First-principles data

Ba2Si3O8 (space group P21), +1.5% biaxial strain in the (001) plane, other dimensions held by r2SCAN meta-GGA (remark: without LO-TO splitting) → highest zone-center phonon frequency 1156 cm-1
PbZn4Te5 (space group I-4m2, no. 119) by PET-OMat-S (machine-learned potential) (remark: without LO-TO splitting) → highest zone-center phonon frequency 182 cm-1
TiWCu2Rh2 (space group Imm2, no. 44) by GGA-PBEsol (remark: without LO-TO splitting) → highest zone-center phonon frequency 407 cm-1
Re2SiGe (space group P21) by SevenNet-0 (machine-learned potential) (remark: without LO-TO splitting) → highest zone-center phonon frequency 377 cm-1
Hf4Mn2Fe3Co3 (space group C2/m, no. 12) by MACE-MPA-0 (machine-learned potential) (remark: without LO-TO splitting) → highest zone-center phonon frequency 296 cm-1
Hf2Pt2GaBi (space group P-4m2, no. 115) by vdW-DF3-opt1 (remark: without LO-TO splitting) → highest zone-center phonon frequency 182 cm-1
Cu2NiSn (space group R3m, no. 160) by PET-OMat-S (machine-learned potential) (remark: without LO-TO splitting) → highest zone-center phonon frequency 207 cm-1
Cs3RbLi2BiAs (space group P3m1, no. 156) by MACE-MPA-0 (machine-learned potential) (remark: without LO-TO splitting) → highest zone-center phonon frequency 244 cm-1
urea (CH4N2O), at 2 GPa by r2SCAN+D3(BJ) (remark: without LO-TO splitting) → highest zone-center phonon frequency 3595 cm-1; vs lab value: CH4N2O (P-421m): highest zone-centre phonon 3453 cm⁻¹ (film, FTIR transmission)
Ba2ZrSnO6 (space group P4/mmm, no. 123) by GGA-PBEsol (remark: without LO-TO splitting) → highest zone-center phonon frequency 714 cm-1
Ti8NiCd3 (space group P4/mmm, no. 123) by GGA-PBEsol (remark: without LO-TO splitting) → highest zone-center phonon frequency 299 cm-1
Sc2BC2 (space group I4/mmm, no. 139), (001) biaxial strain, ε = +1.5% by MACE-MPA-0 (machine-learned potential) (remark: without LO-TO splitting) → highest zone-center phonon frequency 1326 cm-1
NbNi7 (space group P-6m2, no. 187) by SevenNet-l3i5 (machine-learned potential) (remark: without LO-TO splitting) → highest zone-center phonon frequency 287 cm-1
C9H9ClO3 (space group P2_1, no. 4), at 1.5 GPa by rVV10 (remark: without LO-TO splitting) → highest zone-center phonon frequency 3162 cm-1
WCu2Co (space group R-3m) by PET-OMat-S (machine-learned potential) (remark: without LO-TO splitting) → highest zone-center phonon frequency 256 cm-1
RuPtCuAl3 (space group Pmm2, no. 25) by PET-OMat-S (machine-learned potential) (remark: without LO-TO splitting) → highest zone-center phonon frequency 400 cm-1
SrC2 (space group P-1), on the lattice of CaC2 by WC (remark: without LO-TO splitting) → highest zone-center phonon frequency 1898 cm-1; vs lab value: unstrained SrC2 (I4/mmm): highest zone-centre phonon 1852 cm⁻¹ (Raman)
ordered AlSb0.6As0.4 (space group C2, no. 5) by MACE-MPA-0+D3(BJ) (machine-learned potential) (remark: without LO-TO splitting) → highest zone-center phonon frequency 327 cm-1
V2MoZrN4 (space group P-6m2, no. 187) by MACE-MPA-0 (machine-learned potential) (remark: without LO-TO splitting) → highest zone-center phonon frequency 579 cm-1
Cd3In (space group Pm-3m, no. 221), (001) biaxial strain, ε = +2.4% by SevenNet-l3i5 (machine-learned potential) (remark: without LO-TO splitting) → highest zone-center phonon frequency 79 cm-1
ordered Cd0.8Zn0.2S0.8Se0.2 (space group R3m, no. 160) by SevenNet-0 (machine-learned potential) (remark: without LO-TO splitting) → highest zone-center phonon frequency 285 cm-1
CO2 (space group P42/mnm), at 1 GPa by PBEsol+D3 (remark: without LO-TO splitting) → highest zone-center phonon frequency 2364 cm-1; vs lab value: CO2 (alpha-CO2 (cubic), Pa-3): highest zone-centre phonon 2344 cm⁻¹ (film, 65 K, infrared transmission spectroscopy)
L12 titanium trialuminide (space group Pm-3m, no. 221), uniaxially strained by -2% along [110] by EAM (force field) (remark: without LO-TO splitting) → highest zone-center phonon frequency 413 cm-1
Sc2Ni6B (space group Fm-3m, no. 225) by HSE06 hybrid DFT (remark: without LO-TO splitting) → highest zone-center phonon frequency 602 cm-1
ordered Nb0.5Ta0.5S1.75Te0.25 (space group Pm, no. 6) by rVV10 (remark: without LO-TO splitting) → highest zone-center phonon frequency 374 cm-1
lanthanum yttriate (LaYO3) (space group P3m1, no. 156) by r2SCAN meta-GGA (remark: without LO-TO splitting) → highest zone-center phonon frequency 493 cm-1
Ir3Ge (space group Fm-3m, no. 225) by r2SCAN meta-GGA (remark: without LO-TO splitting) → highest zone-center phonon frequency 145 cm-1
C20H18 (space group C2, no. 5) by rVV10 (remark: without LO-TO splitting) → highest zone-center phonon frequency 3106 cm-1
ordered NaZn0.5Cd0.5As (space group P-4m2, no. 115) by PET-OMat-S (machine-learned potential) (remark: without LO-TO splitting) → highest zone-center phonon frequency 183 cm-1
C14H14N4O6 (space group P-1), at 6 GPa by rVV10 (remark: without LO-TO splitting) → highest zone-center phonon frequency 3325 cm-1
USbTe (space group I4/mmm, no. 139) by PET-OMat-S (machine-learned potential) (remark: without LO-TO splitting) → highest zone-center phonon frequency 148 cm-1
TaFe2 (space group Fd-3m, no. 227) by HSE06 hybrid DFT (remark: without LO-TO splitting) → highest zone-center phonon frequency 385 cm-1